First-principles data

Cr (space group Im-3m)
functional: AM05
B0: 300 GPa
measured: bulk modulus 152.3 GPa (bcc, 298 K, derived from single-crystal elastic constants)

simple cubic germanium
functional: PBEsol
B0: 79 GPa
measured: Ge (4-coordinated, Fd-3m): bulk modulus 75 GPa

Cd2MgTe3 (space group P3m1, No. 156)
functional: PBEsol
B0: 40 GPa

Pd4PtCo4Fe3 (space group Pmm2, No. 25)
functional: SevenNet-0 (machine-learned potential)
B0: 137 GPa

YScLa2O6 (space group P21/c)
functional: MACE-MPA-0 (machine-learned potential)
B0: 146 GPa

AlIn3B2P6 (space group Cm, No. 8)
functional: PET-MAD-S 1.6 (machine-learned potential)
B0: 84 GPa

OsNbLi2Se6 (space group R3, No. 146)
functional: SevenNet-0 (machine-learned potential)
B0: 46 GPa

AlScIn2O4 (space group P-3m1, No. 164)
functional: PBE
B0: 125 GPa

NiCo2Ru (space group P4/mmm, No. 123)
functional: PET-OMat-S (machine-learned potential)
remark: not the ground state
B0: 174 GPa

LiReO4 (space group Fd-3m)
functional: PBE
B0: 34 GPa

Pt (space group Fm-3m)
functional: PBEsol
B0: 290 GPa
measured: bulk modulus 282.7 GPa (fcc, 298 K, derived from single-crystal elastic constants)

ordered Ga0.5Al0.5Sb (space group P-4m2, No. 115)
functional: PBE
B0: 47 GPa

greenockite (cadmium sulfide)
functional: LDA
B0: 76 GPa
measured: bulk modulus 62 GPa

AlRuLa2O6 (space group P4/mmm, No. 123)
functional: CHGNet 0.3.0 (machine-learned potential)
B0: 190 GPa

VBa2SbO6 (space group P4/mmm, No. 123)
functional: PBEsol
B0: 152 GPa

ZnAg (space group Pm-3m, No. 221), at the lattice parameters of AgCd
functional: PBE
B0: 23 GPa

Ag4CaPSb (space group R3m, No. 160)
functional: PET-MAD-S 1.6 (machine-learned potential)
B0: 61 GPa

Au4In5Ga3 (space group P-43m)
functional: MACE-MPA-0 (machine-learned potential)
B0: 57 GPa

In3PAs2 (space group I-4m2, No. 119)
functional: optB88-vdW
B0: 51 GPa

hexagonal close-packed palladium
functional: r2SCAN
B0: 184 GPa
measured: Pd (fcc, Fm-3m): bulk modulus 180.8 GPa

PbSiGe2 (space group P3m1, No. 156)
functional: PET-OMAD-S (machine-learned potential)
B0: 54 GPa

Ba2Zr2Ge3O12 (space group R-3)
functional: PET-OMat-S (machine-learned potential)
B0: 106 GPa

NiNbSi (space group P4_222, No. 93)
functional: SevenNet-0 (machine-learned potential)
B0: 190 GPa

Al3AsSb2 (space group P3m1)
functional: PBE
B0: 54 GPa

MnCr2O4 (manganese chromite) (space group I4_1md, No. 109)
functional: PET-OMat-S (machine-learned potential)
remark: doubtful
B0: 163 GPa
measured: MnCr2O4 (Fd-3m): bulk modulus 212 GPa (powder, 300 K, synchrotron XRD in helium-loaded diamond-anvil cell)

hcp zinc
functional: PET-OMAD-S (machine-learned potential)
B0: 92 GPa
measured: bulk modulus 72 GPa (hcp)

cubic perovskite calcium stannate (space group Pm-3m, No. 221)
functional: MACE-MPA-0 (machine-learned potential)
B0: 150 GPa
measured: CaSnO3 (Pnma): bulk modulus 163 GPa (high-pressure diffraction)

Ta2NbCN2 (space group Ima2)
functional: PET-OMat-S (machine-learned potential)
B0: 291 GPa

Co3Ta (space group Pm-3m, No. 221), at the lattice parameters of TaRu3
functional: MACE-MPA-0 (machine-learned potential)
B0: 66 GPa

InGa2N3 (space group Immm, No. 71)
functional: SevenNet-0+D3(BJ) (machine-learned potential)
B0: 205 GPa

AlSc2YN4 (space group Cmme, No. 67)
functional: PET-OMAD-S (machine-learned potential)
B0: 193 GPa

YGaAl2N4 (space group Cm)
functional: PBEsol
B0: 161 GPa